Computed values

Crystal  Space group  System  Method  Remark  Result  experiment
HoRhNi2Ge2  Cmmm, No. 65  -  PBE  -  ΔH_f -0.62 eV per atom  -
Mo2SSe3  -  sheet, +3.2% uniaxial strain along a shortest lattice vector, other dimensions held  LDA  doubtful  ionization energy 5.43 eV  -
InGaP2  P3m1, No. 156  -  GFN1-xTB (tight binding)  without LO-TO splitting  highest optical phonon frequency at Γ 341 1/cm  InGaP2 (alloy, F-43m): highest zone-centre phonon = 372 cm⁻¹ (infrared transmission)
Mo5S4Se6  P-3m1, No. 164  -  rev-vdW-DF2  -  mean atomic volume 19.3 Å³/atom  -
cubic perovskite BaZrO3  -  biaxially strained by +1.2% in the (110) plane  PBE  -  crystallographic density D_x 5.967 g/cm³; ⟨d_NN⟩ 2.294 Å; shortest center-to-vertex distance in the Ba coordination polyhedron 2.968 Å; d_max from Ba to its first coordination shell 3.028 Å; lattice strain perpendicular to the (110) planes -0.792 %  unstrained BaZrO3 (cubic, Pm-3m): density = 6.26 g/cm³ (theoretical density)
Zr3PtSi4  Pm, No. 6  -  PBEsol  -  ΔH_f -0.78 eV per atom  -
Si2GeO6  C222, No. 21  -  PET-OMat-S (machine-learned potential)  -  mean atomic volume 14.9 Å³/atom  -
Ge3Si3N8  R3, No. 146  biaxially strained by -4.5% in the (0001) plane  GLLB-SC  -  electron effective mass m* 0.36 m_e  -